First-principles data

Formula, Space group, Case, Method, Remark, εs, experiment
MoSSe, "P-6m2, hexagonal", +1.6% biaxial strain in the (0001) plane, PBE+D3(BJ), doubtful, 14.3, -
AlB2N3, "P6_3mc, hexagonal", -0.5% biaxial strain in the (0001) plane, LDA, -, 8.7, -
SnO2, I41/amd, on the lattice of TiO2, PBE, -, 9.6, unstrained SnO2 (P42/mnm): static permittivity 12.5
ordered Sc0.5In0.5N, "R-3m, rhombohedral", "-2.4% biaxial strain in the (0001) plane, other dimensions held", PBEsol, -, 34.2, -
stishovite (silicon(IV) oxide), "P4_2/mnm, tetragonal", +4.5% uniaxial strain along [110], PBEsol, -, 15.1, "unstrained SiO2 (amorphous, silica glass): static permittivity 3.8 (298 K)"
TiO2 (titanium(IV) oxide), "P3_221, trigonal", -, PBEsol, -, 8.1, "TiO2 (rutile, P42/mnm): static permittivity 100 (298 K)"
MgHfO3 (magnesium hafnate), "R3c, rhombohedral", -, PBE, -, 17.7, -
ordered Sc0.25Ga0.5Al0.25N, "P-42m, tetragonal", -, PBE, -, 11.3, -
HfNiSi, "F-43m, cubic", +3% biaxial strain in the (001) plane, PBEsol, doubtful, 25.2, -
ordered MgGe0.5Si0.5N2, "I-4, tetragonal", -, PBEsol, -, 9.1, -
CaSb2O6 (calcium metaantimonate), "P-31m, trigonal", on the lattice of PbSb2O6, r²SCAN, -, 11.6, -
zinc-blende gallium monophosphide, -, -, PBE, -, 12.9, static permittivity 11.11
NaCl-type sodium bromide, -, at 8 GPa, PBE, -, 4.7, "NaBr (Fm-3m) at ambient pressure: static permittivity 6 (single crystal, 293 K, at 1 MHz)"
ordered Ge0.75Si0.25O2, "R-3, rhombohedral", "+2.4% biaxial strain in the (0001) plane, other dimensions held", PBEsol, doubtful, 22.1, -
C3Si, "P-4m2, tetragonal", -1% biaxial strain in the (001) plane, PBEsol, -, 8.9, -
ordered Ba0.5Ca0.5HfO3, "Pmm2, orthorhombic", on the lattice of BaCaTi2O6, PBE, -, 17.8, -
ordered InGa0.5Al0.5O3, "P-6m2, hexagonal", +0.5% biaxial strain in the (0001) plane, PBE, -, 12.1, -
wurtzite cadmium monosulfide, -, at 4 GPa, PBE, doubtful, 9.1, "CdS (hexagonal, P63mc) at ambient pressure: static permittivity 8.9 (single crystal)"
3R-MoS2, R3m, -0.5% biaxial strain in the (0001) plane, PBE+D3(BJ), -, 13.1, "unstrained MoS2 (2H, P63/mmc): static permittivity 6.28 (along c, infrared reflectivity)"
ordered In0.25Ga0.25Al0.5N, "Cm, monoclinic", -1.2% uniaxial strain along [010], PBEsol, -, 10.1, -
Na2CaOF2, "P4/mmm, tetragonal", -0.5% biaxial strain in the (001) plane, PBEsol, -, 6.0, -
MgZnO2, P3m1, "+3% biaxial strain in the (0001) plane, other dimensions held", LDA, -, 8.4, -
TiSiC2, "P3m1, trigonal", -, PBEsol, doubtful, 23.1, -
zinc-blende GeC, F-43m, -, PBEsol, -, 11.0, -
BaZnF4 (barium zinc fluoride), "Cmc2_1, orthorhombic", "+1% uniaxial strain along [100], other dimensions held", r²SCAN, -, 12.8, -
wurtzite boron nitride, -, -, PBE, -, 6.9, BN (phase not stated): static permittivity 7.1
ZrGeO4 (zirconium orthogermanate), "I-4m2, tetragonal", -, PBEsol, -, 13.2, -
cubic strontium difluoride, -, -, PBEsol, -, 7.1, "static permittivity 6.4647 (fluorite, 298 K)"
ordered Ge0.5Si0.5O2, "Cmmm, orthorhombic", +2.4% uniaxial strain along [001], PBEsol, -, 12.3, -
PbFCl-type yttrium oxide chloride, -, +1.5% biaxial strain in the (001) plane, PBEsol, -, 19.5, -
ordered Sc0.25In0.25Al0.5N, "P3m1, trigonal", at 4.5 GPa, PBEsol, -, 11.0, -
CaF2 (calcium difluoride), "Fm-3m, cubic", -, PBEsol, -, 8.1, "static permittivity 6.8 (fluorite, 298 K, colourless)"